DFT results

DFT (r2SCAN) run on Ta3YN6 (space group P63/m) finished: cell volume per atom = 12.4 Å^3/atom
r2SCAN+rVV10 run on PtNiS2 (space group P2/m) finished: cell volume per atom = 15.7 Å^3/atom
DFT (r2SCAN) run on cobalt monosulfide (CoS) (space group P42/mnm) finished: cell volume per atom = 18.5 Å^3/atom [measured: CoS (P63/mmc): volume = 12.66 Å³/atom (diffraction)]
r2SCAN+U run on Fe2O5As (space group C2/c) finished: cell volume per atom = 12.1 Å^3/atom
DFT (r2SCAN) run on AgMgSc (space group P-62m) finished: cell volume per atom = 20.7 Å^3/atom
DFT (r2SCAN) run on TiZrBa2O6 (space group Fm-3m) finished: cell volume per atom = 13.7 Å^3/atom
DFT (r2SCAN) run on Ti7B3 (space group Pmn21) finished: cell volume per atom = 13.3 Å^3/atom
DFT (r2SCAN) run on VNbSrO6 (space group P212121) finished: cell volume per atom = 12.6 Å^3/atom
r2SCAN+rVV10 run on Nb2SiO7 (space group P-1) finished: cell volume per atom = 12.7 Å^3/atom
r2SCAN+U+rVV10 run on NiSn2O5 (space group P-1) finished: cell volume per atom = 11.4 Å^3/atom
DFT (r2SCAN) run on Y2Si5 (space group P1) finished: cell volume per atom = 20.1 Å^3/atom
DFT (r2SCAN) run on GaSi2 (space group C2/c) finished: cell volume per atom = 20.2 Å^3/atom